r²SCAN gives Sr6ZnAl in Pmmm a crystallographic density Dx of 3.008 g/cm^3 and an average nearest-neighbour interatomic distance of 3.561 Å.

r²SCAN predicts that cesium metaarsenite in P3₁21 has a formation energy per atom of -1.55 eV atom⁻¹.

SevenNet-l3i5 (machine-learned potential) gives iridium germanide (Ir₇Ge) in Fm3̄m (remark: without LO-TO splitting) a highest-frequency Γ mode without LO–TO splitting of 165 cm^-1.

HSE06+D3 gives antimony pentachloride in P6₃/mmc a volume of 33.3 Å^3/atom. Experimentally, it has a volume of 32.43 Å³/atom (diffraction).

PBEsol+D3(BJ) gives lanthanum palladium antimonide (LaPdSb₂) in P4/nmm a density of states within about 0.4 eV of the Fermi energy of 0.608 states/eV per atom.

rVV10 predicts that C₁₀H₂Cl₂O₂S₂ in P2₁/c (at 8 GPa) has a lowest q = 0 optical phonon frequency ν_opt (minus sign if imaginary) of 14.17 cm^-1.

r²SCAN predicts that NbW7 in P4/mmm (at 8 GPa) has a volume change of -2.509 %.

DFT-LDA gives intermetallic Ti₂RhAl₅ in C2/m a density of states within about 0.2 eV of the Fermi energy of 0.584 states/eV per atom.